First-principles data

Compound; Space group; Case; Functional; Remark; Result; measured
kyawthuite (BiSbO4); C2/c; -; rev-vdW-DF2; -; formation energy per atom -1.47 eV/atom; -
Cr3C2; Pnma; -; PBEsol; -; magnetization M 0.00 μ_B/atom; -
dhcp La; P63/mmc; -; PBE0; -; atomic volume 39.1 Å³/atom; volume 37.42 Å³/atom (diffraction)
orthorhombic nickel niobate (NiNb₂O₆); Pbcn; -; LAK; -; magnetization M 0.22 μ_B/atom; -
calcium magnesium orthosilicate olivine; -; -; BLYP; -; formation energy per atom -3.10 eV/atom; formation enthalpy -2251.3 kJ/mol, or -3.3333 eV/atom (monticellite, 298 K)
full-Heusler InHfPd₂; -; -; vdW-DF-cx; -; formation energy per atom -0.71 eV/atom; -
YAg2; I4/mmm; -; BLYP; -; "unit cell dimension a 3.848 Å; unit-cell edge length c 9.316 Å"; a = 3.701, c = 9.201 Å (MoSi2 type)
nantokite (copper(I) chloride); -; with r2SCAN cell and atomic positions; CAM-B3LYP; -; computed E_g (direct) 5.48 eV; band gap 3.31 eV
monoclinic tantalum trichloride (TaCl₃); C2/m; -; SCAN; -; magnetization M 0.00 μ_B/atom; -
rhombohedral bismuth telluride; R3̄m; -; r2SCAN+rVV10, harmonic; without LO-TO splitting; ω_max(Γ) 146 cm-1; highest zone-centre phonon 138.7 cm⁻¹ (rhombohedral tetradymite-type, single crystal, 15 K, polarized Raman)
double perovskite WCaSr₂O₆; P2₁/c; -; PBE0; -; "unit cell dimension a 5.751 Å; length of lattice vector b 5.877 Å; unit-cell edge length c 10.017 Å; unit cell parameter beta 125.20 deg"; a = 5.77, b = 5.854 Å (powder X-ray diffraction, on the paper's own axes)
cubic strontium nitrate (Sr(NO₃)₂); Pa3̄; -; revPBE; -; "effective isotropic shear modulus μ 7.04 GPa; tensile modulus (isotropic) 18.7 GPa; Poisson's ratio of a randomly oriented polycrystal 0.330; stiffness matrix element C11 25.6 GPa; stiffness matrix element C12 14.7 GPa; stiffness matrix element C13 14.7 GPa"; shear modulus 13.8 GPa (298 K, Hill average of single-crystal elastic constants), Young's modulus 30.9 GPa (293 K, Hill average of single-crystal elastic constants), Poisson's ratio 0.347 (293 K, Hill average of single-crystal elastic constants), C11 42.55 GPa (293 K, ultrasonic), C12 29.21 GPa (293 K, ultrasonic)